Calculated properties

Compound  Symmetry  Case  Theory  Remark  Result  measured
MnW  #221  -  PET-OMat-S (machine-learned potential)  not the ground state  shear modulus (VRH average) 44.85 GPa; Hill Young's modulus E_H 126.6 GPa; ΔE (vs. Cmm2 phase) -27.75 meV per atom; Poisson's ratio (Hill) 0.411  -
rock salt cesium fluoride  #225  -  r2SCAN  -  shear modulus (VRH average) 10.66 GPa; Hill Young's modulus E_H 28.13 GPa; C11 50.92 GPa; C12 13.35 GPa; C44 7.16 GPa  shear modulus = 9.61 GPa (NaCl structure, polycrystal, 298 K, Voigt-Reuss-Hill average of single-crystal constants, from single-crystal elastic constants), Young's modulus = 25.41 GPa (NaCl structure, polycrystal, 298 K, Voigt-Reuss-Hill average of single-crystal constants, from single-crystal elastic constants), C11 = 44.06 GPa (NaCl structure, single crystal, 298 K, adiabatic, ultrasonic), C12 = 13.8 GPa (NaCl structure), C44 = 8 GPa (rocksalt, 298 K, room-temperature data)
CSiTaZr  #160  -  PET-OMat-S (machine-learned potential)  -  shear modulus (VRH average) 34.65 GPa; Hill Young's modulus E_H 97.21 GPa; C11 250.5 GPa; C12 118.2 GPa; C13 123.4 GPa; C33 268.0 GPa  -
CaCu₂PbSe₄  #82  -  MACE-MPA-0 (machine-learned potential)  -  shear modulus (VRH average) 4.52 GPa; Hill Young's modulus E_H 13.07 GPa; C11 47.77 GPa; C12 39.68 GPa; C13 39.35 GPa; C33 43.54 GPa  -
SnSiO4  C2221  -  MACE-MPA-0 (machine-learned potential)  -  shear modulus (VRH average) 19.84 GPa; Hill Young's modulus E_H 44.30 GPa; maximum zone-centre phonon frequency ω_max of the modelled cell 990.0 cm⁻¹; Poisson's ratio (Hill) 0.116; longitudinal wave velocity of the polycrystalline aggregate 3.748 km/s; aggregate shear-wave velocity V_S 2.469 km/s  -
In₃O₆Sc  #146  -  PBE  -  shear modulus (VRH average) 62.05 GPa; Hill Young's modulus E_H 163.8 GPa; C11 262.3 GPa; C12 134.0 GPa; C13 98.74 GPa  -
Cu4HfS4  I-42m  -  PET-OMAD-S (machine-learned potential)  -  shear modulus (VRH average) 35.33 GPa; Hill Young's modulus E_H 93.07 GPa; C11 135.2 GPa; C12 56.13 GPa; C13 66.47 GPa; C33 115.5 GPa  -
yttrium nitride  #194  relaxed from the NiAs structure type  r2SCAN+rVV10  -  shear modulus (VRH average) 95.37 GPa; Hill Young's modulus E_H 238.6 GPa; energy relative to the rock-salt phase 362.5 meV per atom; Poisson's ratio (Hill) 0.251; longitudinal wave velocity of the polycrystalline aggregate 7.069 km/s  -
Al₂BInSb₄  #25  -  PET-OMAD-S (machine-learned potential)  -  shear modulus (VRH average) 26.91 GPa; Hill Young's modulus E_H 69.39 GPa  -
InNi3  Pmmm  -  PET-OMat-S (machine-learned potential)  -  shear modulus (VRH average) 44.96 GPa; Hill Young's modulus E_H 122.7 GPa; Poisson's ratio (Hill) 0.364; longitudinal wave velocity of the polycrystalline aggregate 4.779 km/s; aggregate shear-wave velocity V_S 2.207 km/s; Debye temperature from elastic wave velocities 314.1 K  InNi3 (P63/mmc): Debye temperature = 297 K (single crystal, calorimetric, low-temperature specific heat)
Cd₅Hg₃Te₈  #8  -  Stillinger-Weber (force field)  -  shear modulus (VRH average) 17.75 GPa; Hill Young's modulus E_H 46.73 GPa; Poisson's ratio (Hill) 0.317; longitudinal wave velocity of the polycrystalline aggregate 3.144 km/s; aggregate shear-wave velocity V_S 1.628 km/s; Debye temperature from elastic wave velocities 167.7 K  -
Cd₃SeTe₅Zn₃  #8  -  PET-OMat-S (machine-learned potential)  -  shear modulus (VRH average) 16.83 GPa; Hill Young's modulus E_H 44.09 GPa  -
silicon  #206  -  r2SCAN  -  shear modulus (VRH average) 75.11 GPa; Hill Young's modulus E_H 177.0 GPa; ΔE (vs. Cmcm phase) 75.88 meV per atom; Poisson's ratio (Hill) 0.178; Vickers hardness predicted by an empirical model 11.34 GPa; longitudinal wave velocity of the polycrystalline aggregate 8.691 km/s  Si (Fd-3m): shear modulus = 66.6 GPa (isotropic aggregate from single-crystal elastic data), Poisson's ratio = 0.223, longitudinal speed of sound = 9.05 km/s; Si (diamond cubic, Fd-3m): Young's modulus = 179 GPa (298 K); Si (diamond, Fd-3m): Knoop hardness = 1150 kgf/mm² (300 K)
sulfur  #154  -  SevenNet-0 (machine-learned potential)  doubtful: it relaxed to a cell whose proportions differ from the given one's by over 8%  shear modulus (VRH average) 1.65 GPa; Hill Young's modulus E_H 4.34 GPa; C11 4.01 GPa; C12 1.95 GPa; C13 0.86 GPa; C33 29.77 GPa  S (Fddd): Young's modulus = 19.5 GPa; S (orthorhombic, Fddd): shear modulus = 5.3 GPa (single crystal, 298 K, isotropic aggregate value)
BaHfO₆PbSr  #131  -  MACE-MPA-0 (machine-learned potential)  -  shear modulus (VRH average) 75.19 GPa; Hill Young's modulus E_H 190.3 GPa; C11 233.2 GPa; C12 96.86 GPa; C13 73.98 GPa; C33 262.7 GPa  -
Sn2PbSi  R3m  -  SevenNet-0 (machine-learned potential)  doubtful: it relaxed to a cell whose proportions differ from the given one's by over 8%  shear modulus (VRH average) 7.08 GPa; Hill Young's modulus E_H 20.02 GPa; C11 45.35 GPa; C12 31.03 GPa; C13 36.39 GPa; C33 51.32 GPa  -
LaO₆Ti₂Y  #225  -  MACE-MPA-0 (machine-learned potential)  -  shear modulus (VRH average) 83.64 GPa; Hill Young's modulus E_H 222.0 GPa; C11 366.1 GPa; C12 138.2 GPa; C44 67.88 GPa  -
AsClO₄Y₄  #12  -  SevenNet-l3i5 (machine-learned potential)  -  shear modulus (VRH average) 29.04 GPa; Hill Young's modulus E_H 76.82 GPa  -
InGa2P2As  I-4m2  -  PET-OMat-S (machine-learned potential)  -  shear modulus (VRH average) 36.58 GPa; Hill Young's modulus E_H 92.27 GPa; C11 120.9 GPa; C12 25.03 GPa; C13 47.29 GPa; C33 98.44 GPa  -
GaBP2  P-6m2  -  rVV10  -  shear modulus (VRH average) 23.82 GPa; Hill Young's modulus E_H 61.59 GPa; C11 228.6 GPa; C12 113.9 GPa; C13 1.54 GPa  -
α-cristobalite silica  -  -  PBEsol  -  shear modulus (VRH average) 39.54 GPa; Hill Young's modulus E_H 59.68 GPa; C11 52.00 GPa; C12 3.47 GPa; C13 -8.10 GPa  shear modulus = 39.1 GPa (Hill average of Brillouin-scattering elastic constants), Young's modulus = 65.2 GPa (low cristobalite), C11 = 59.4 GPa (Brillouin scattering), C12 = 3.8 GPa (single crystal, Brillouin scattering), C13 = -4.4 GPa (single crystal, Brillouin scattering)
Cu₂GaScSe₄  #82  -  PET-OMat-S (machine-learned potential)  -  shear modulus (VRH average) 16.53 GPa; Hill Young's modulus E_H 45.39 GPa; C11 71.65 GPa; C12 51.86 GPa; C13 52.76 GPa; C33 78.42 GPa  -
MgO₆Si₂Zn  #146  -  PBEsol  -  shear modulus (VRH average) 101.1 GPa; Hill Young's modulus E_H 259.2 GPa; C11 432.0 GPa; C12 152.6 GPa; C13 83.29 GPa  -
CdSn3O4  Pm-3m  -  PET-OMat-S (machine-learned potential)  -  shear modulus (VRH average) 31.25 GPa; Hill Young's modulus E_H 84.03 GPa; C11 140.1 GPa; C12 64.89 GPa; C44 27.62 GPa; Poisson's ratio (Hill) 0.344  -